According to WC, a nanosheet of ordered AlSe0.5S0.5 (remark: doubtful) has an ionization potential (IP) of 6.1 eV. According to r2SCAN, YBCO (YBa2Cu3O7) (+1% biaxial strain in the (001) plane, other dimensions held) has a nearest-neighbor distance averaged over all atoms of 2.088 Å, a minimum first-shell distance around O of 1.852 Å and a longest center-to-vertex distance in the O coordination polyhedron of 1.974 Å. According to GFN1-xTB (tight binding), wurtzite SiC has a volume per atom of 11 Å³/atom. As measured, it has a volume of 10.34 Å³/atom (diffraction). According to rev-vdW-DF2, PBr3 (#173) has a volume per atom of 33 Å³/atom. According to EAM (force field), WTa7 (#229) (under biaxial strain of +4.5% in the (001) plane) has a ΔE vs. the undeformed cell of 52.98 meV per atom and a mean in-plane normal stress in the tension-positive convention of 10.55 GPa. According to PW91, a nanosheet of ReWS4 has a work function φ of 4.5 eV. According to PBE+D3(BJ), 1T-SnSe2 (#164) (under biaxial strain of +1.5% in the (0001) plane) has a volume per atom of 26 Å³/atom. Measurements on unstrained SnSe2 (P-3m1) find a volume of 25.74 Å³/atom (diffraction). According to PBE, TaGeSi (#107) (under biaxial strain of -0.75% in the (001) plane) has a theoretical energy gap of 0.0 eV. Measurements on unstrained TaGeSi (phase not stated) find a band gap of 0 eV (metallic, no gap).